DFT results

formula & symmetry & case & method & result & lab value \\
\hline
Ba3C4N2 & P21/c & temperature: 300 & Boltzmann equation in PET-MAD, on a structure that the potential relaxed and DFT didn't & off-diagonal fraction κ$_{OD}$/κ$_{L}$ at 300 K (phonon Boltzmann transport, MLFF) 11.10 %; τ$_{4ph}$⁻¹/τ$_{tot}$⁻¹ for heat-carrying phonons at T = 300 K (machine-learned potential, Boltzmann equation) 18.6 %; MFP below which phonons contribute 50% of κ$_{lat}$ at 300 K (ML potential, BTE) 21.5 nm; a-axis lattice thermal conductivity at 300 K (BTE, machine-learned potential) 2.03 W m⁻¹ K⁻¹; lattice thermal conductivity along the b axis at 300 K from the Boltzmann transport equation with a machine-learning potential 1.76 W m⁻¹ K⁻¹; lattice thermal conductivity along the c axis at 300 K (BTE, MLIP) 2.10 W m⁻¹ K⁻¹ & - \\
U$_{2}$Re$_{2}$C$_{3}$ & No. 12 & spin-paired calculation & r²SCAN & volume per atom 13 Å³ per atom & - \\
wurtzite LiF & - & - & r²SCANh & volume per atom 10 Å³ per atom & LiF (Fm-3m): volume 8.17 Å³/atom (diffraction) \\
SrC6Br & P-6m2 & - & r²SCAN & computed electronic band gap 0.0 eV & - \\